DFT results

monoclinic PbSnSTe (space group No. 12), ε_[010] = +0.5%, uniaxial by PET-MAD-S 1.6 (machine-learned potential) => energy relative to the unstrained cell 0.112 meV/atom, uniaxial stress, positive in tension 0.239 GPa
monoclinic VNbMo2 (space group No. 10) by PBEsol => density 9.152 g/cm³, mean distance to the nearest neighbour 2.669 Å, lattice constant a 2.740 Å, lattice constant b 4.361 Å, lattice constant c 5.172 Å, β of the conventional cell 99.62 °
rhombohedral Sn4GeS3Te2 (space group No. 160), +1% equibiaxial strain in (0001), other strain components zero by PBE => mean distance to the nearest neighbour 2.903 Å, shortest distance from S to its first shell of neighbours 2.737 Å, longest distance from S to its first shell of neighbours 3.111 Å
rhombohedral NiBi2SiO6 (space group No. 146) by PBEsol+U (remark: doubtful: this method may have relaxed the cell to another structure than the given one) => volume 11 Å³/atom
orthorhombic SnGeSi (space group No. 25), ε_[001] = -0.75%, uniaxial by r2SCAN => density of states within about 0.4 eV of the Fermi level 0.070 states/eV per atom, energy relative to the unstrained cell 0.415 meV/atom, uniaxial stress, positive in tension -0.633 GPa
trigonal W2MoReSe8 (space group No. 156), ε_[1-100] = -2%, uniaxial by PBE+D3(BJ) => volume 19 Å³/atom
orthorhombic BaSrHfSnO6 (space group No. 47), under uniaxial strain of +1.6% in the [010] direction, other dimensions fixed by r2SCAN => calculated band gap 4.0 eV
CrMnB8 (space group P2/m) by SevenNet-l3i5 (machine-learned potential) => energy of formation -0.3 eV/atom
Ce3Ga (space group Pm-3m), at 0.5 GPa by MACE-MPA-0 (machine-learned potential) (remark: without LO-TO splitting) => top optical phonon 107 cm-1
tetragonal Bi2FeAlO6 (space group No. 123) by PBE => volume 11 Å³/atom
trigonal Ta2Re2SeTe7 (space group No. 156), 1.5 GPa by r2SCAN+rVV10 => density of states within about 0.4 eV of the Fermi level 0.663 states/eV per atom
rhombohedral Zn5STe4 (space group No. 160) by PBE => hole mass (harmonic mean over directions) 0.192 m_e
tetragonal ZrCuSi2 (space group No. 129), -3% equibiaxial strain in (001), other strain components zero by PBE => density of states within about 0.2 eV of the Fermi level 0.394 states/eV per atom, energy relative to the unstrained cell 30.54 meV/atom, mean in-plane stress, positive in tension -11.22 GPa
Hf2ZrNbO8 (space group P-4m2) by MACE-MPA-0 (machine-learned potential) => volume 11 Å³/atom
tetragonal SnSi2 (space group No. 119) by PBEsol => volume 24 Å³/atom
α-quartz SiO2 (space group No. 154) by BKS (force field) (remark: without LO-TO splitting) => top optical phonon 1228 cm-1; vs experiment: highest zone-centre phonon = 1157 cm⁻¹ (1.5 K, infrared reflectivity fit)
Sr2ZrHfO6 (space group P4mm) by PBEsol => energy of formation -3.6 eV/atom
monoclinic Cu3Cr2NiO6 (space group No. 12) by r2SCAN => largest spin moment on one atom 2.850 μB
MgGeNP (space group P3m1), +1% uniaxial strain along [11-20] by PBEsol => static permittivity 11
Cd2MgWO6 (space group I4/m) by PET-MAD-S 1.6 (machine-learned potential) (remark: without LO-TO splitting) => top optical phonon 878 cm-1
KLaCr2O6 (space group P4/mmm), at 2 GPa by PBE => volume 11 Å³/atom
rhombohedral AuMnS2 (space group No. 166) by PBEsol => density 7.987 g/cm³, mean distance to the nearest neighbour 2.282 Å, lattice constant a 3.247 Å, lattice constant c 21.59 Å, mean distance from the Mn site to its 6 nearest neighbours 2.271 Å
monoclinic CoPtNi2 (space group No. 10) by PBE => net moment 0.9 μB/atom
VN (space group Fm-3m) by PBE => density of states within about 0.2 eV of the Fermi level 0.825 states/eV per atom, mean Fermi velocity 4.471 10⁵ m/s